[PBE+D3(BJ)] MoW3S8 (Imm2), +2.4% uniaxial strain along [001]: a-axis lattice constant = 3.138 Å, unit-cell parameter b = 24.14 Å, c-axis lattice parameter = 5.592 Å, density = 7.086 g/cm³, avg. NN distance r_NN = 2.405 Å, shortest Mo–neighbor distance in the first coordination shell = 2.401 Å
[PBE] Sc2OSeTe (R3m, No. 160): computed band gap E_g = 0.0 eV
[PBEsol] Ta2Nb2AsP3 (Pmm2), +2.4% uniaxial strain along [100] (remark: doubtful: the k-mesh, or the interpolation on it, may be too coarse): average DOS within approximately ±0.2 eV of the Fermi level = 0.117 states/eV per atom
[r2SCAN] TaNb3As2P2 (Cm, No. 8), ε_biax = -1% in the (001) plane: computed band gap E_g = 0.0 eV
[LAK] Pb2ZrSnSe6 (Cm, No. 8), +2.25% [100]/[010] shear strain: reciprocal of the direction-averaged inverse hole effective mass = 1.132 m_e
[PBE] lithium phosphide (Fm-3m, No. 225): volume per atom = 13 Å³/atom; vs experiment: Li3P (P63/mmc): volume 14.63 Å³/atom (167 K, diffraction)
[WC] Hf2SiO (R-3m, No. 166): mean magnitude of the group velocity on the Fermi surface = 3.680 10⁵ m/s
[SevenNet-l3i5 (machine-learned potential)] Mn3Ni3Ge2 (R-3m): E_form = -0.2 eV per atom